Formula & Space group & Case & Theory & Result & expt. \\
\hline
CdCl$_{2}$ & R-3m, rhombohedral & -1.2% biaxial strain in the (0001) plane & PBE+D3(BJ) & a 3.802 Å; lattice parameter c 17.65 Å; D$_{calc}$ 4.134 g/cm3; average distance from each atom to its closest neighbor 2.639 Å; minimum first-shell distance around Cd 2.639 Å; maximum first-shell bond length around cadmium 2.639 Å & unstrained CdCl2 (CdCl2 type, R-3m): a = 3.85, c = 17.46 Å; unstrained CdCl2 (R-3m): density = 4.05 g/cm³ (given as relative density) \\
InGaN2 & P-4m2 & -2.4% uniaxial strain along [001] & PBEsol & a 3.367 Å; lattice parameter c 4.662 Å; D$_{calc}$ 6.678 g/cm3; average distance from each atom to its closest neighbor 2.011 Å; minimum first-shell distance around Ga 1.972 Å; maximum first-shell bond length around gallium 1.972 Å & - \\
ScGaN2 & R-3m & +1% biaxial strain in the (0001) plane & PBEsol & a 3.136 Å; lattice parameter c 14.68 Å; D$_{calc}$ 5.684 g/cm3; average distance from each atom to its closest neighbor 2.174 Å; minimum first-shell distance around Sc 2.209 Å; maximum first-shell bond length around scandium 2.209 Å & - \\
fluorite-type Al$_{2}$Au & - & at 2.5 GPa & PBEsol & a 5.962 Å; D$_{calc}$ 7.866 g/cm3; average distance from each atom to its closest neighbor 2.581 Å; minimum first-shell distance around Au 2.581 Å; maximum first-shell bond length around gold 2.581 Å; volumetric strain -2.059 % & Al2Au (C1 (fluorite or antifluorite type), Fm-3m) at ambient pressure: a = 5.99 Å; Al2Au (fcc, Fm-3m) at ambient pressure: density = 7.71 g/cm³ (X-ray density from lattice constant) \\
Al3PSb2 & I-4m2 & - & PBEsol & a 4.198 Å; lattice parameter c 17.75 Å; D$_{calc}$ 3.772 g/cm3; average distance from each atom to its closest neighbor 2.540 Å & - \\
MgZnO2 & P-6m2 & +2% biaxial strain in the (0001) plane & PBEsol & a 3.545 Å; lattice parameter c 4.209 Å; D$_{calc}$ 4.413 g/cm3; average distance from each atom to its closest neighbor 2.046 Å; minimum first-shell distance around O 2.046 Å; maximum first-shell bond length around oxygen 2.104 Å & - \\
β-cristobalite SiO$_{2}$ & I-42d, tetragonal & at 8 GPa & PBEsol & a 4.356 Å; lattice parameter c 7.396 Å; D$_{calc}$ 2.843 g/cm3; average distance from each atom to its closest neighbor 1.619 Å; minimum first-shell distance around Si 1.619 Å; maximum first-shell bond length around silicon 1.619 Å & SiO2 (amorphous, fused quartz glass) at ambient pressure: density = 2.2 g/cm³ (293 K); SiO2 (β-cristobalite, I-42d) at ambient pressure: a = 5.07, c = 7.17 Å \\
RuMoWTa & F-43m, cubic & - & PBEsol & a 6.273 Å; D$_{calc}$ 15.12 g/cm3; average distance from each atom to its closest neighbor 2.716 Å & - \\
Zn$_{2}$SrSb$_{2}$ & P-3m1, trigonal & +3% biaxial strain in the (0001) plane & r²SCAN & a 4.642 Å; lattice parameter c 7.576 Å; D$_{calc}$ 5.424 g/cm3; average distance from each atom to its closest neighbor 2.889 Å; minimum first-shell distance around Sr 3.380 Å; maximum first-shell bond length around strontium 3.380 Å & unstrained Zn2SrSb2 (P-3m1): a = 4.5, c = 7.716 Å (polycrystal, powder X-ray diffraction) \\
TaZr$_{2}$C$_{3}$ & I4/mmm, tetragonal & - & PBEsol & a 3.247 Å; lattice parameter c 13.75 Å; D$_{calc}$ 9.153 g/cm3; average distance from each atom to its closest neighbor 2.251 Å & - \\
zinc-blende ZnTe & - & at 0.5 GPa & PBEsol & a 6.047 Å; D$_{calc}$ 5.797 g/cm3; average distance from each atom to its closest neighbor 2.618 Å; minimum first-shell distance around Zn 2.618 Å; maximum first-shell bond length around zinc 2.618 Å; volumetric strain -0.868 % & ZnTe (F-43m) at ambient pressure: a = 6.101 Å (powder, X-ray diffraction); ZnTe (zincblende, F-43m) at ambient pressure: density = 5.64 g/cm³ \\
AlIn$_{2}$P$_{2}$As & I-4m2, tetragonal & - & PBEsol & a 4.107 Å; lattice parameter c 17.39 Å; D$_{calc}$ 4.457 g/cm3; average distance from each atom to its closest neighbor 2.484 Å & - \\
BN & P-6m2, hexagonal & - & rev-vdW-DF2 & a 2.512 Å; lattice parameter c 6.493 Å; D$_{calc}$ 2.323 g/cm3; average distance from each atom to its closest neighbor 1.450 Å; minimum first-shell distance around B 1.450 Å; maximum first-shell bond length around boron 1.450 Å & a = 2.504, c = 6.674 Å (α-BN, graphite type); BN (cubic (β), F-43m): density = 3480 kg/m³ \\
Zn$_{2}$STe & P-4m2, tetragonal & - & PBEsol & a 4.051 Å; lattice parameter c 5.688 Å; D$_{calc}$ 5.165 g/cm3; average distance from each atom to its closest neighbor 2.427 Å; minimum first-shell distance around Zn 2.373 Å; maximum first-shell bond length around zinc 2.586 Å & - \\
D022 Al$_{3}$V & I4/mmm, tetragonal & +2% biaxial strain in the (001) plane & r²SCAN & a 3.819 Å; lattice parameter c 8.179 Å; D$_{calc}$ 3.672 g/cm3; average distance from each atom to its closest neighbor 2.700 Å; minimum first-shell distance around V 2.700 Å; maximum first-shell bond length around vanadium 2.798 Å & unstrained Al3V (D022, I4/mmm): a = 3.78, c = 8.321 Å \\
akimotoite (MgSiO3) & R-3 & - & PBEsol & a 4.748 Å; lattice parameter c 13.58 Å; D$_{calc}$ 3.773 g/cm3; average distance from each atom to its closest neighbor 1.818 Å & a = 4.728, c = 13.559 Å (ilmenite type), density = 3.8 g/cm³ (ilmenite, 298 K) \\
SnSi3 & P3m1 & -1% biaxial strain in the (0001) plane & r²SCAN & a 3.985 Å; lattice parameter c 6.709 Å; D$_{calc}$ 3.653 g/cm3; average distance from each atom to its closest neighbor 2.412 Å; minimum first-shell distance around Si 2.358 Å; maximum first-shell bond length around silicon 2.602 Å & - \\
zinc-blende GaAs & - & at 3 GPa & PBEsol & a 5.617 Å; D$_{calc}$ 5.421 g/cm3; average distance from each atom to its closest neighbor 2.432 Å; minimum first-shell distance around Ga 2.432 Å; maximum first-shell bond length around gallium 2.432 Å; volumetric strain -3.772 % & GaAs (cubic, F-43m) at ambient pressure: a = 5.653 Å; GaAs (zincblende, F-43m) at ambient pressure: density = 5.31 g/cm³ (300 K) \\
NaN3 & R-3m & at 3 GPa & r²SCAN & a 3.432 Å; lattice parameter c 15.23 Å; D$_{calc}$ 2.085 g/cm3; average distance from each atom to its closest neighbor 1.483 Å; minimum first-shell distance around Na 2.405 Å; maximum first-shell bond length around sodium 2.405 Å & NaN3 (F5_1, trigonal, R-3m) at ambient pressure: density = 1.846 g/cm³; NaN3 (NaHF2 type, R-3m) at ambient pressure: a = 3.63, c = 15.2 Å (hexagonal axes) \\
calcite-type ZnCO$_{3}$ & - & at 5 GPa & PBEsol & a 4.624 Å; lattice parameter c 14.57 Å; D$_{calc}$ 4.630 g/cm3; average distance from each atom to its closest neighbor 1.445 Å; minimum first-shell distance around Zn 2.075 Å; maximum first-shell bond length around zinc 2.075 Å & ZnCO3 (rhombohedral, R-3c) at ambient pressure: density = 4.398 g/cm³; ZnCO3 (smithsonite, R-3c) at ambient pressure: a = 4.651, c = 14.977 Å \\
C54-TiSi$_{2}$ & - & -1% biaxial strain in the (001) plane & PBEsol & a 4.714 Å; unit cell dimension b 8.100 Å; lattice parameter c 8.517 Å; D$_{calc}$ 4.250 g/cm3; average distance from each atom to its closest neighbor 2.519 Å; minimum first-shell distance around Si 2.513 Å & TiSi2 (Fddd): a = 4.8, b = 8.268, c = 8.552 Å (diffraction, on the paper's own axes); unstrained TiSi2 (Fddd): density = 4.043 g/cm³ \\
alpha-GaCuO$_{2}$ & - & +1.2% uniaxial strain along [0001] & PBEsol & a 2.963 Å; lattice parameter c 17.35 Å; D$_{calc}$ 6.242 g/cm3; average distance from each atom to its closest neighbor 1.896 Å; minimum first-shell distance around O 1.862 Å; maximum first-shell bond length around oxygen 1.996 Å & unstrained GaCuO2 (R-3m): density = 6.034 g/cm³ (X-ray); unstrained GaCuO2 (delafossite, R-3m): a = 2.98, c = 17.1 Å \\
α-B$_{6}$O & - & - & PBEsol & a 5.370 Å; lattice parameter c 12.26 Å; D$_{calc}$ 2.631 g/cm3; average distance from each atom to its closest neighbor 1.575 Å; minimum first-shell distance around O 1.487 Å; maximum first-shell bond length around oxygen 1.487 Å & a = 5.386, c = 12.319 Å (diffraction), density = 2.65 g/cm³ (B4C type, powder, calculated from cell for B12O2, X-ray density) \\
zinc-blende ZnS & F-43m, cubic & +0.75% uniaxial strain along [111] & PBEsol & a 5.359 Å; D$_{calc}$ 4.206 g/cm3; average distance from each atom to its closest neighbor 2.319 Å; minimum first-shell distance around Zn 2.319 Å; maximum first-shell bond length around zinc 2.324 Å & unstrained ZnS (cubic (-43m), F-43m): density = 4.087 g/cm³ (single crystal); unstrained ZnS (β, F-43m): a = 5.42 Å \\
infinite-layer CuCaO$_{2}$ & - & - & PBEsol & a 3.817 Å; lattice parameter c 3.148 Å; D$_{calc}$ 4.909 g/cm3; average distance from each atom to its closest neighbor 2.050 Å; minimum first-shell distance around O 1.909 Å; maximum first-shell bond length around oxygen 1.909 Å & a = 3.85, c = 3.16 Å (tetragonal) \\
B1 NaCl & - & - & PBEsol & a 5.599 Å; D$_{calc}$ 2.212 g/cm3; average distance from each atom to its closest neighbor 2.799 Å; minimum first-shell distance around Na 2.799 Å; maximum first-shell bond length around sodium 2.799 Å & a = 5.64 Å (halite), density = 2.16 g/cm³ (face-centred cubic) \\
Zr$_{2}$HfC$_{2}$N & P3m1, trigonal & - & PBEsol & a 3.264 Å; lattice parameter c 7.999 Å; D$_{calc}$ 8.976 g/cm3; average distance from each atom to its closest neighbor 2.285 Å & - \\
anti-La2O3-type Mg$_{3}$Sb$_{2}$ & - & -1.5% biaxial strain in the (0001) plane & r²SCAN & a 4.499 Å; lattice parameter c 7.296 Å; D$_{calc}$ 4.108 g/cm3; average distance from each atom to its closest neighbor 2.852 Å; minimum first-shell distance around Sb 2.795 Å; maximum first-shell bond length around antimony 3.083 Å & unstrained Mg3Sb2 (La2O3 type, P-3m1): a = 4.582, c = 7.243 Å (alpha form); unstrained Mg3Sb2 (P-3m1): density = 4.088 g/cm³ (298 K) \\
TiSiC$_{2}$ & P3m1, trigonal & -1% uniaxial strain along [1-100] & r²SCAN & a 3.214 Å; lattice parameter c 5.163 Å; D$_{calc}$ 3.572 g/cm3; average distance from each atom to its closest neighbor 1.912 Å; minimum first-shell distance around Ti 1.969 Å; maximum first-shell bond length around titanium 2.115 Å & - \\
Ru$_{2}$LaSi$_{2}$ & I4/mmm, tetragonal & - & PBEsol & a 4.197 Å; lattice parameter c 9.856 Å; D$_{calc}$ 7.598 g/cm3; average distance from each atom to its closest neighbor 2.545 Å & a = 4.22, c = 9.951 Å (diffraction) \\
InScN$_{2}$ & P3m1, trigonal & -2% biaxial strain in the (0001) plane & PBEsol & a 3.463 Å; lattice parameter c 5.593 Å; D$_{calc}$ 5.369 g/cm3; average distance from each atom to its closest neighbor 2.097 Å; minimum first-shell distance around Sc 2.083 Å; maximum first-shell bond length around scandium 2.086 Å & - \\
1T-PdTe$_{2}$ & - & +1.6% biaxial strain in the (0001) plane & PBEsol & a 4.106 Å; lattice parameter c 4.973 Å; D$_{calc}$ 8.271 g/cm3; average distance from each atom to its closest neighbor 2.712 Å; minimum first-shell distance around Te 2.712 Å; maximum first-shell bond length around tellurium 2.712 Å & unstrained PdTe2 (Cd(OH)2 (C6) type, P-3m1): density = 8.3 g/cm³ (single crystal, X-ray density); unstrained PdTe2 (merenskyite, P-3m1): a = 4.037, c = 5.132 Å \\